DFT results

α-WB [I41/amd], -3% biaxial strain in the (001) plane
functional: MACE-MPA-0 (machine-learned potential)
V/N: 10.3 Å³ per atom
experiment: unstrained WB (I41/amd): volume 10.27 Å³/atom (diffraction)

Ta2TiC3 [P-3m1, trigonal], -1.5% biaxial strain parallel to (11-20)
functional: DFT (PBE)
V/N: 10.7 Å³ per atom

Pb3ZrTi2O9 [Pmm2, orthorhombic], +1% biaxial strain parallel to (001)
functional: r2SCAN meta-GGA
V/N: 13.6 Å³ per atom

TiVCo2Si2 [P21/m, monoclinic], +2% biaxial strain parallel to (001)
functional: MACE-MPA-0 (machine-learned potential)
V/N: 12.9 Å³ per atom

LiFeC2O6 [R32], -1.5% uniaxial strain along [0001]
functional: DFT (PBE)
V/N: 9.9 Å³ per atom

Ti3Co3Ge2Si [P-6, hexagonal]
functional: PET-OMat-S (machine-learned potential)
V/N: 13.5 Å³ per atom

BiSbTe3 [R3m, rhombohedral]
functional: PBE+D4
V/N: 33.0 Å³ per atom

SnGeSe4 [P-3m1, trigonal]
functional: vdW-DF-C09
V/N: 24.3 Å³ per atom

YLuSe2F2 [R-3m, rhombohedral]
functional: r2SCAN+D3(BJ)
V/N: 20.3 Å³ per atom

MnNiGaSn [F-43m]
functional: DFT (PBE)
V/N: 16.2 Å³ per atom

GeTi3C3Sn [Pmmm, orthorhombic]
functional: SevenNet-l3i5 (machine-learned potential)
V/N: 12.8 Å³ per atom

cubic La2O3
functional: r2SCAN meta-GGA
V/N: 18.4 Å³ per atom
experiment: volume 18.62 Å³/atom (diffraction)

YMnCo [Imma], +1% biaxial strain in the (001) plane
functional: MACE-MPA-0 (machine-learned potential)
V/N: 16.5 Å³ per atom

ScInAlN3 [Imm2, orthorhombic]
functional: r2SCAN meta-GGA
V/N: 10.9 Å³ per atom

ZrPt3Si4 [Pm], +3% biaxial strain in the (001) plane
functional: SevenNet-l3i5 (machine-learned potential)
V/N: 16.7 Å³ per atom

Ti4H5 [P-42m, tetragonal]
functional: DFT (PBE)
V/N: 9.1 Å³ per atom